Calculated properties

Compound & Space group & Case & Functional & Result & observed \\
\hline
tetragonal WB & - & - & r2SCAN & bulk modulus 362 GPa & bulk modulus 381 GPa (powder, radial X-ray diffraction in a diamond anvil cell to 36 GPa) \\
SrAgSeF & P4/nmm & - & r2SCAN+rVV10 & shear modulus 31 GPa; Young's modulus 79 GPa & - \\
Mg3Ni2 & P42/mnm & - & r2SCAN & bulk modulus 76 GPa & - \\
cubic tantalum cobalt antimonide (Ta3Co3Sb4) & I-43d & - & r2SCAN+rVV10 & bulk modulus 174 GPa & - \\
orthorhombic iron nickel arsenide (FeNiAs2) & Pmma & - & r2SCAN & bulk modulus 113 GPa & - \\
tetragonal titanium technetium oxide (Ti2TcO6) & P4_2/mnm & - & r2SCAN+U & volume 11 Å³ per atom & - \\
hexagonal Zr3Ir3SiP2 & P-62m & - & r2SCAN & calculated band gap 0.0 eV & - \\
orthorhombic Nb2B3Sb & Imma & - & r2SCAN & volume 14 Å³ per atom & - \\
tetragonal gallium selenide (Ga7Se10) & I-4 & - & r2SCAN+rVV10 & density 5.00 g/cm³; energy above competing phases 57 meV/atom; cohesive energy 3.47 eV/atom & - \\
Tl2InCr2HfSe8 & C2/m & (001) surface, slab: large & r2SCAN & adsorption energy of H by r2SCAN -0.26 eV; adsorption energy of OH by r2SCAN 0.76 eV; adsorption energy of H less that of OH by r2SCAN -1.02 eV & - \\
tetragonal TlAgCd2As2Se6 & I-42m & - & r2SCAN+rVV10 & density 5.93 g/cm³; energy above competing phases 16 meV/atom; cohesive energy 2.91 eV/atom & - \\
ScW3N6 & P63/mcm & (0001) surface & r2SCAN & work function 2.9 eV & - \\
orthorhombic YCoGeO5 & Pbam & - & r2SCAN & shear modulus 101 GPa; Young's modulus 260 GPa & - \\
Li10Mg3Zn7N10 & Pmn21 & - & r2SCAN & volume 10 Å³ per atom & - \\
PdPt3Pb4 & P63/mmc & - & r2SCAN & shear modulus 33 GPa; Young's modulus 90 GPa & - \\
Al24Ge5TcO48 & P2/m & - & PBE0 & calculated band gap 3.8 eV & - \\
tetragonal intermetallic MnFeNi4Rh2 & P4mm & - & r2SCAN & bulk modulus 206 GPa & - \\
triclinic Na2ZnB2O5 & P-1 & - & r2SCAN & calculated band gap 4.2 eV & - \\
cubic lanthanum gallium telluride (La4GaTe3) & Pm-3m & - & r2SCAN+rVV10 & formation energy -1.6 eV per atom & - \\
KNiIn4 & Cmcm & (041) surface, no spin & r2SCAN & work function 3.5 eV & - \\
orthorhombic lithium vanadium oxide (Li3VO4) & Pmn2_1 & - & DD-RSH-CAM & calculated band gap 8.2 eV & optical gap 3.87 eV (single crystal, UV-visible transmission edge) \\
Mg11As4Se5 & C2/m & - & r2SCAN & volume 25 Å³ per atom & - \\
PdPtGa2Al & P3m1 & (0001) surface & learned potential, on a structure that it relaxed and DFT didn't & adsorption energy of CO by a learned potential, on a structure that it relaxed and DFT didn't -0.27 eV & - \\
monoclinic Mg3HfO2(BO3)2 & P2_1/c & - & r2SCAN+rVV10 & formation energy -3.1 eV per atom & - \\
PbSb2O6-type CaSb2O6 & - & - & HSE06 & calculated least direct gap 5.10 eV & - \\
hexagonal zirconium molybdenum carbide (Zr2Mo3C5) & P-6m2 & (10-10) surface & LDA & surface energy 3.1 J/m² & - \\
rhombohedral yttrium zirconium nitride (Y2Zr5N8) & R-3m & - & r2SCAN & formation energy -1.8 eV per atom & - \\
monoclinic hafnium nitride (Hf11N15) & C2/m & - & r2SCAN & shear modulus 105 GPa; Young's modulus 263 GPa & - \\
tetragonal niobium chromium nitride (NbCr4N) & P4/nmm & - & r2SCAN & formation energy -0.4 eV per atom & - \\
Pb7PtAl16Se16S16 & C2 & - & HSEsol & calculated band gap 2.6 eV & - \\
tetragonal intermetallic Mg5RhPd5Pb & P4/mmm & - & r2SCAN & density 8.20 g/cm³; energy above competing phases 32 meV/atom; cohesive energy 3.70 eV/atom; states at Fermi level 0.28 per eV per atom & - \\
cubic intermetallic Mo3In(211) & Pm-3n & - & r2SCAN & surface energy 2.5 J/m² & - \\